vdW-DF3-opt1 gives HfZr₂STe₅ (No. 8) an electronic DOS in a window of about ±0.2 eV centered on the Fermi energy of 0.237 states/eV per atom.

MACE-MPA-0 (machine-learned potential) predicts that NaLu2NbO6 (P21/c) (remark: without LO-TO splitting) has a highest-frequency Γ mode without LO–TO splitting of 717 cm-1.

HSE06 hybrid DFT gives intermetallic Ta₆PtAl (No. 200) (using the V₆PtAl cell parameters) a calculated energy band gap of 0.00 eV.

PBEsol+DMFT gives tantalum tungsten molybdenum nitride (TaW₄MoN₆) (No. 187) (+1.5% biaxial strain parallel to (11-20)) a largest paramagnetic-state d-shell local moment at long times of 0.143 μ_B, a highest instantaneous on-site magnetic moment of the d electrons of 1.742 μ_B and a quasiparticle mass enhancement of 1.037.

HSE06 hybrid DFT gives Cu4B4TeSSe6 (P1) a density of 5.640 g/cm³, an avg. NN distance rNN of 2.132 Å, a cell parameter a of 5.284 Å, a unit-cell edge length b of 6.061 Å and a length of lattice vector c of 9.825 Å.

TPSS predicts that Bi₂SO₆ (No. 64) has a volume of 11.9 A^3/atom.

r2SCAN meta-GGA gives hafnium oxide (No. 60) (+1.5% axial strain in the [001] direction) a volume of 12.2 A^3/atom. In the lab, unstrained HfO2 (P21/c) shows a volume of 11.53 Å³/atom (diffraction).

HSE06 hybrid DFT predicts that LaInTeSe (No. 6) has a volume of 29.0 A^3/atom.

PET-OMat-S (machine-learned potential) gives InGa2AlP4 (I-4) a volume of 22.1 A^3/atom.

EAM (force field) predicts that Co3Al2 (R-3m) (-1.6% uniaxial strain along [0001]) has a strain energy Es of 1.234 meV atom⁻¹ and a σ (uniaxial, tension positive) of -1.767 GPa.

DFT (PBEsol) gives intermetallic Ca₂Pt₂Li (No. 71) a volume of 20.3 A^3/atom.

DFT (PBEsol) predicts that ordered In₀.₂₅Sc₀.₇₅N (No. 160) (+3.6% biaxial strain parallel to (0001)) has an electron effective mass m* of 0.29 mₑ.